Simulation summary

With GGA-PBEsol, we obtain for CdAu$_3$ in Pm-3m (remark: without LO-TO splitting) a highest Γ-point phonon frequency of 148 cm^-1.
With SCAN, we obtain for Nb$_4$CN$_3$ in Pm-3m (remark: doubtful) a density of electronic states g(E) within roughly 0.2 eV on either side of the Fermi level of 0.512 states/eV per atom.
Calculations on ordered HgS$_{0.5}$Se$_{0.5}$ in P3m1 (-1.2% isotropic strain within the (0001) plane) with PET-MAD-S 1.6 (machine-learned potential) yield a minimum optical phonon frequency ω$_{min}$ at the Γ point (imaginary modes negative) of 22.07 cm^-1.
With PET-OMAD-S (machine-learned potential), we obtain for TaScSr$_2$O$_6$ in P4/mmm a minimum optical phonon frequency ω$_{min}$ at the Γ point (imaginary modes negative) of 34.09 cm^-1.
Calculations on CaCu5-type LaNi5 in P6/mmm (at 8 GPa) with WC (remark: doubtful: the smearing may have much effect on the result) yield a magnetic moment per atom of 0.00 μB/atom.
With MACE-MPA-0 (machine-learned potential), we obtain for Al$_3$InZn$_2$O$_8$ in Cm (+2% uniaxial strain parallel to [100]) a mean atomic volume of 10.9 Å^3/atom.
With r²SCAN+rVV10, we obtain for CrLaGe$_3$ in P6$_3$/mmc ((0001) plane strained biaxially by -3%, remaining dimensions unchanged) (remark: doubtful) a ΔE vs. the undeformed cell of 32.28 meV per atom and a direction-averaged in-plane stress σ$_{ip}$ (positive for tension) of -9.709 GPa.
With GGA-PBEsol, we obtain for ordered Sc$_{0.5}$Al$_{0.5}$N in P3m1 (-2.4% uniaxial strain parallel to [11-20]) a calculated bandgap energy of 3.10 eV.
Experimentally, NbC (Fm-3m) has a volume of 11.16 Å³/atom (diffraction). With GGA-PBEsol, we obtain for niobium carbide in P-6m2 a mean atomic volume of 11.3 Å^3/atom.
Calculations on Al$_2$Ga$_3$As$_4$Sb in R3m ((0001) plane strained biaxially by +1.6%, remaining dimensions unchanged) with PBE+D3(BJ) yield a calculated bandgap energy of 0.00 eV.
Calculations on ordered PbS$_{0.5}$Se$_{0.5}$ in P2$_1$/m (-2.4% uniaxial strain parallel to [001]) with GGA-PBE (remark: doubtful: the gap is so narrow that the bands may be inverted) yield a reciprocal of the direction-averaged inverse hole effective mass of 0.137 m0.
With r²SCAN, we obtain for ordered Mo$_{0.25}$W$_{0.75}$ in Ama2 an E$_{form}$ of 0.10 eV/atom.
With PET-OMat-S (machine-learned potential), we obtain for double perovskite IrLaBa$_2$O$_6$ in R-3 (-1.2% isotropic strain within the (0001) plane) a mean atomic volume of 16.0 Å^3/atom.
Calculations on Ta7WCN5 in Amm2 with SevenNet-l3i5 (machine-learned potential) (remark: without LO-TO splitting) yield a highest Γ-point phonon frequency of 596 cm^-1.
With r²SCAN, we obtain for Hf$_2$LaKSe$_6$ in P4/mmm an electron effective mass of 0.25 m0.
With MACE-MPA-0 (machine-learned potential), we obtain for TaCu in P-6m2 an incompressibility of 135 GPa.
Experimentally, Mg (P63/mmc) has a volume of 23.79 Å³/atom (diffraction). With GGA-PBEsol, we obtain for magnesium in Fm-3m a mean atomic volume of 22.7 Å^3/atom.
Calculations on GaScYN$_3$ in P3m1 (-1% uniaxial strain parallel to [11-20]) with GGA-PBEsol (remark: doubtful) yield an electron effective mass of 0.34 m0.
With MACE-MPA-0 (machine-learned potential), we obtain for NiTaSi$_2$ in I4/mmm (at 5 gigapascals) a mean atomic volume of 13.2 Å^3/atom.
With WC, we obtain for ordered AlP$_{0.5}$As$_{0.5}$ in P3m1 a reciprocal of the direction-averaged inverse hole effective mass of 0.327 m0.
Calculations on W2MoO9 in Cmmm with GGA-PBEsol yield a mean atomic volume of 14.9 Å^3/atom.
Calculations on PtHfS$_2$Se$_2$ in P3m1 with PBE+D3(BJ) yield a mean atomic volume of 22.0 Å^3/atom.
Calculations on MgB$_2$Cl$_8$ in P-3m1 (constrained to the MgB$_2$Br$_8$ lattice) with PBEsol+D3 (remark: doubtful) yield a reciprocal of the direction-averaged inverse hole effective mass of 5.834 m0.
When unstrained ZrO2 (P42/nmc) is measured, the volume is 11.13 Å³/atom (diffraction). Calculations on zirconia in P4$_2$/nmc (-2.25% uniaxial strain parallel to [110]) with PET-MAD-S 1.6 (machine-learned potential) yield a mean atomic volume of 11.2 Å^3/atom.
Calculations on MoWS$_3$Te in P3m1 (-1.5% isotropic strain within the (0001) plane) with PBE+D3(BJ) yield a mean atomic volume of 18.4 Å^3/atom.
With GGA-PBEsol, we obtain for PtGeO2 in R-3m a mass density of 10.21 g/cm3, a mean nearest-neighbour (NN) spacing of 2.033 Å, a lattice constant a of 3.006 Å, a length of lattice vector c of 18.69 Å and a ⟨d$_{NN}$⟩ (Ge site, 6-fold coordination) of 2.048 Å.
Calculations on K$_3$SbFe$_2$O$_6$ in C2/m with PBE+U yield a maximum spin magnetic moment on a single atom of 3.750 μB.
Calculations on Cd$_3$HgS$_2$Se$_2$ in Pmm2 with HSE06@PBE yield a calculated bandgap energy of 1.12 eV.
With GGA-PBEsol, we obtain for HfO2 in Pbcn an energy relative to the Pa-3 phase of -118.3 meV per atom.
Calculations on TiMoN2 in P-6m2 with PET-OMat-S (machine-learned potential) yield a mean atomic volume of 9.8 Å^3/atom.
Calculations on β-lithium aluminide in Fd-3m with r²SCAN yield a minimum optical phonon frequency ω$_{min}$ at the Γ point (imaginary modes negative) of 274.4 cm^-1.
With LDA, we obtain for Bi$_2$PbTe$_4$ in I-4m2 (at 1.5 gigapascals) a mean atomic volume of 33.3 Å^3/atom.